InSbSSe2 [P3m1], +1% uniaxial strain along [11-20]; r2SCAN+D3(BJ); volume per atom 25.4 Å^3/atom
FeCo<sub>3</sub>Zn<sub>4</sub> [P4/mmm, tetragonal], +1.5% isotropic strain within the (001) plane; GGA-PBEsol; volume per atom 11.7 Å^3/atom
ordered Zn<sub>0.5</sub>Cd<sub>0.5</sub>SiAs<sub>2</sub> [I-4, tetragonal]; r²SCAN; volume per atom 22.7 Å^3/atom
lithium niobate [P4mm, tetragonal]; MS0; volume per atom 12.6 Å^3/atom; vs measured: LiNbO3 (R3c): volume = 10.62 Å³/atom (300 K, diffraction)
Ti<sub>3</sub>GaN<sub>2</sub> [P6<sub>3</sub>/mmc, hexagonal], P = 7.5 GPa; MACE-MPA-0 (machine-learned potential); volume per atom 11.5 Å^3/atom
TaVNi<sub>6</sub> [Pmm2, orthorhombic], +2.4% isotropic strain within the (010) plane; GGA-PBEsol; volume per atom 11.7 Å^3/atom
Sr<sub>2</sub>TeSe<sub>2</sub> [I4/mmm, tetragonal], P = 3 GPa; vdW-DF-cx; volume per atom 28.1 Å^3/atom
PdAuBi<sub>2</sub> [P-3m1, trigonal], P = 2 GPa; SevenNet-l3i5 (machine-learned potential); volume per atom 24.3 Å^3/atom
PdFeO<sub>2</sub> [R-3m, rhombohedral]; PET-OMat-S (machine-learned potential); volume per atom 12.0 Å^3/atom
ordered Si<sub>0.4</sub>Ge<sub>0.6</sub> [R3m, rhombohedral], P = 1.5 GPa; r²SCAN; volume per atom 21.2 Å^3/atom
Y6AgIn5 [Cmmm]; PET-MAD-S 1.6 (machine-learned potential); volume per atom 26.1 Å^3/atom
TaCoAl5 [P4/mmm]; r²SCAN; volume per atom 15.1 Å^3/atom
Zr<sub>6</sub>SiP<sub>2</sub> [P-62m, hexagonal]; HSE; volume per atom 18.8 Å^3/atom
NaInBi [P1, triclinic]; r²SCAN; volume per atom 32.3 Å^3/atom
bismuth telluride [Fdd2, orthorhombic]; PET-OMat-S (machine-learned potential) (remark: doubtful: it relaxed to a cell whose proportions differ from the given one's by over 8%); volume per atom 39.1 Å^3/atom; vs measured: Bi2Te3 (R-3m): volume = 33.95 Å³/atom (diffraction)
TaPtSe<sub>4</sub> [P2/m, monoclinic]; r2SCAN+D3(BJ); volume per atom 22.7 Å^3/atom